Simulation summary

r2SCAN predicts that trigonal CoAuCu4Sn6 (10-10) [#164] (10.6 Å film) has a theoretical band gap of 0.00 eV.
BEEF-vdW predicts that the (11-20) surface of RaCd2P2 [P-3m1] (4.4 Å film) has a theoretical band gap of 0.88 eV.
r2SCAN gives tetragonal CaAu2In2 [#139] a theoretical band gap of 0.00 eV.
HSE06 gives the (100) surface of CaTi2Ir2 [I4/mmm] (8.4 Å film) a theoretical band gap of 0.00 eV.
PBEsol predicts that orthorhombic MgCdHgS3 (010) [#44] (10.3 Å film) has a theoretical band gap of 1.44 eV.
HSEsol predicts that orthorhombic LiSrBi (100) [#62] (12.1 Å film) (remark: doubtful: the cells may differ in a second way, such as a distortion that only some of them made, so their differences needn't come from the stated change) has a theoretical band gap of 0.91 eV.
HSE12s gives hexagonal Ti3Nb3Ge2Si (10-10) [#189] (5.9 Å film) a theoretical band gap of 0.00 eV.
In the lab, Al0.8In0.2N (alloy, P63mc) shows a band gap of 4.24 eV (film, along c, 300 K, spectroscopic ellipsometry). HSE06 predicts that tetragonal InAl4N5 [#87] has a theoretical band gap of 4.84 eV.
HSEsol gives the (100) surface of Cu2GeS2Te [Imm2] (5.9 Å film) a theoretical band gap of 0.00 eV.
HSE06 gives Y3ZnN [Cmcm] a theoretical band gap of 0.00 eV.
r²SCAN+SOC predicts that monoclinic Ba5Mg4In4 [#12] has a theoretical band gap of 0.00 eV.
r2SCAN gives tetragonal YAu2Ga2 (100) [#129] (10.6 Å film) a theoretical band gap of 0.00 eV.
LDA predicts that orthorhombic Ag2SiSeTe2 (010) [#36] (3.7 Å film) has a theoretical band gap of 1.52 eV.
HISS predicts that trigonal Y3ScC2Se2 (11-20) [#156] (3.7 Å film) has a theoretical band gap of 2.08 eV.
PBEsol predicts that the (001) surface of MgInBr3 [Pnma] (22.7 Å film) has a theoretical band gap of 1.69 eV.
HSEsol gives trigonal ScInAl2N4 (11-20) [#156] (5.0 Å film) a theoretical band gap of 1.98 eV.
r2SCAN gives monoclinic La2Pd3PtAgGa3 [#8] a theoretical band gap of 0.00 eV.
revTPSS predicts that tetragonal ZnHgBa4Cu2O8 [#139] has a theoretical band gap of 0.00 eV.
r²SCAN+SOC predicts that the (0001) surface of Rh2Pd [P-3m1] (13.2 Å film) has a theoretical band gap of 0.00 eV.
r2SCAN gives tetragonal Ni2CuIn (100) [#139] (7.7 Å film) a theoretical band gap of 0.00 eV.
PBEsol predicts that tetragonal TiMoN (110) [#109] (7.4 Å film) has a theoretical band gap of 0.00 eV.
LDA gives cubic YZrZn2 [#225] a theoretical band gap of 0.00 eV.
HSE06 predicts that monoclinic Zr5Ni2 (100) [#15] (7.6 Å film) has a theoretical band gap of 0.00 eV.
HISS gives orthorhombic Ag2Te3 [#71] a theoretical band gap of 0.00 eV.
CAM-B3LYP gives triclinic ZnCdGe2As4 [#1] a theoretical band gap of 2.95 eV.
r2SCAN predicts that orthorhombic Sc2Co2Si (100) [#71] (5.6 Å film) has a theoretical band gap of 0.00 eV.
HSE06 gives tetragonal Ti2VGe2 (101) [#127] (6.2 Å film) a theoretical band gap of 0.00 eV.
PBEsol predicts that tetragonal Zr2PdAl2 (100) [#127] (12.9 Å film) has a theoretical band gap of 0.00 eV.
HSE06 gives monoclinic Ta2PtPd4 (100) [#12] (13.3 Å film) a theoretical band gap of 0.00 eV.
HSE12 gives monoclinic Sr2ZnGa2 (010) [#12] (4.7 Å film) a theoretical band gap of 0.00 eV.
optB88-vdW gives Pt4CuAg3Bi8 [P-3m1] a theoretical band gap of 0.00 eV.
HSE06 gives rhombohedral PdRhSe3 (10-10) [#148] (3.7 Å film) a theoretical band gap of 0.55 eV.